1. ZrSnS3Se (P3m1), neutral S-on-Sn antisite, 24-atom cell: r²SCAN+rVV10 calculated widest gap near the Fermi level 0.766 eV, calculated gap between filled and empty levels 0.766 eV
2. monoclinic Rb₂N₂O₃Se₃ (Pm): DFT (PBEsol) (remark: doubtful) hole mass (harmonic mean over directions) 2.193 m_e
3. θ-Al₂O₃ (C2/m): DFT (LDA) (remark: doubtful: it includes the strain energy of another functional's geometry) energy of formation -3.41 eV per atom [observed: Al2O3 (phase not stated): formation enthalpy = -1676 kJ/mol, or -3.474 eV/atom (298.15 K)]
4. SrCa2PbO (P4/mmm): DFT (PBEsol) calculated band gap 0.00 eV
5. SrRuBi2 (C2/m), neutral Ru vacancy, 32-atom cell: DFT (PBEsol) mean outward shift of the defect site's first shell of neighbours -0.254 Å, largest shift of a host atom 0.282 Å
6. BiSeI (Pnma), neutral I vacancy, 24-atom cell, from the pure elements: DFT (LDA) (remark: doubtful: it includes the strain energy of another functional's geometry) defect formation energy 2.92 eV
7. titanium silicide (TiSi), (100)-oriented slab, about 7 Å thick, with Zr for the outermost Ti: DFT (PBEsol) density of states within about 0.2 eV of the Fermi level 0.534 states/eV per atom
8. cubic Li₃Bi (Fm3̄m), Pb(Li) (next to 4 Bi and 4 Li), 1 in 24: HSEsol calculated gap between filled and empty levels 0.000 eV
9. Si3N4, (0001) film, about 7 Å thick: DFT (PBEsol) electron affinity 3.89 eV
10. cubic Li₄Mg₄As₃P (P4̄3m): DFT (PBEsol) (remark: doubtful) mean electronic relative permittivity 7.678, long-wavelength refractive index (mean over directions) 2.771
11. monoclinic indium gallium aluminum nitride (In₄Ga₃AlN₈) (Pm): PET-MAD-S 1.6+D3(BJ) (machine-learned potential) volume 13.1 Å³ per atom
12. HfN (P63mc): DFT (PBEsol) volume 14.4 Å³ per atom [observed: HfN (Fm-3m): volume = 11.53 Å³/atom (diffraction)]
13. AlInO3 (P63/mmc): HSE06@PBE calculated smallest direct gap 4.350 eV
14. rhombohedral Zn₂SSe (R3m), neutral v(Se), 28-atom cell: DFT (PBEsol) mean outward shift of the defect site's first shell of neighbours -0.315 Å, largest shift of a host atom 0.615 Å
15. B2 LiMg (Pm-3m): LDA (VWN) density of states within about 0.4 eV of the Fermi level 0.418 states/eV per atom
16. (001) orthorhombic W-Mo compound WMo₂ surface (Fmmm), 13.3 Å film: LDA (VWN) (remark: doubtful: it includes the strain energy of another functional's geometry) surface energy 3.26 J/m²
17. tetragonal barium germanide (Ba₅Ge₃) (P4/ncc): DFT (PBE) (remark: doubtful: the average over energy may be far from the value at the Fermi level itself, and can even change the other way) density of states within about 0.4 eV of the Fermi level 0.613 states/eV per atom
18. BaSrTiSnO6 (I-4), (100) surface, 11.3 Å film: DFT (PBEsol) mean distance to the nearest neighbour 2.060 Å, distance between the film's outermost nuclei 10.83 Å, shortest distance between two atoms 1.753 Å
19. Ag8S3O (F-43m): DFT (PBE) mean electron mass 0.37 electron masses
20. Sc2ZnO4 (Fd-3m): DFT (PBEsol) bulk modulus 162 GPa
21. α-Ta, Sc(Ta), 1 in 32: DFT (r2SCAN) lattice constant a 3.316 Å, mean distance from the doped site to its 8 nearest neighbours 2.929 Å, change in volume per atom 0.676 %
22. monoclinic InGaAl₃P₂As₃ (Cm): MACE-MPA-0 (machine-learned potential) shear modulus (Hill average) 35.02 GPa, Young's modulus (Hill average) 91.45 GPa, highest zone-centre vibration of the computed cell 398.4 cm⁻¹, energy of mixing from Ga2Al3P2As3 and In2Al3P2As3 in the Cm structure 1.689 meV/atom, Poisson's ratio (Hill average) 0.306, Vickers hardness (empirical estimate) 5.289 GPa
23. orthorhombic tin silicide (SnSi) (Pmma), (100) slab, 6.4 Å film, hydrogen-capped: DFT (PBEsol) density of states within about 0.2 eV of the Fermi level 0.043 states/eV per atom
24. InTe (I4/mcm): DFT (PBE) volume 33.6 Å³ per atom [observed: InTe (Fm-3m): volume = 29.22 Å³/atom (diffraction)]
25. monoclinic tungsten molybdenum sulfide (WMo₃S₈) (Pm), 2D slab, 1 layer: DFT (PBE) (remark: doubtful: it includes the strain energy of another functional's geometry) energy of formation -0.92 eV per atom
26. monoclinic YScSi₂O₇ (C2): r²SCANh calculated widest gap near the Fermi level 6.305 eV, calculated gap between filled and empty levels 6.305 eV
27. monoclinic lanthanum yttrium scandium oxide (LaYSc₂O₆) (Cm), (010) slab, 3.5 Å film: DFT (PBEsol) mean distance to the nearest neighbour 2.014 Å, distance between the film's outermost nuclei 2.839 Å, shortest distance between two atoms 1.933 Å
28. tetragonal Ir-Cu-Al compound IrCu₄Al₅ (P4/m), neutral v(Al) (8-fold site), 30-atom cell, from the pure elements: revPBE (remark: doubtful: it includes the strain energy of another functional's geometry) defect formation energy 0.46 eV
29. (110) tetragonal Mn-Co-Al compound MnCoAl₂ surface (P4/mmm), 5.9 Å film: DFT (PBE) work function 4.51 eV
30. monoclinic Ga₂AlInAs₂Bi₂ (Pm): DFT (PBEsol) volume 28.4 Å³ per atom
31. (100) orthorhombic Ag-Sn compound Ag₃Sn surface (Pmmn), 9.5 Å film: r²SCAN+D3(BJ) density of states within about 0.2 eV of the Fermi level 0.229 states/eV per atom
32. orthorhombic indium gallium aluminum arsenide (In₂GaAlAs₄) (Pmm2): PET-OMat-S (machine-learned potential) elastic Debye temperature 275.2 K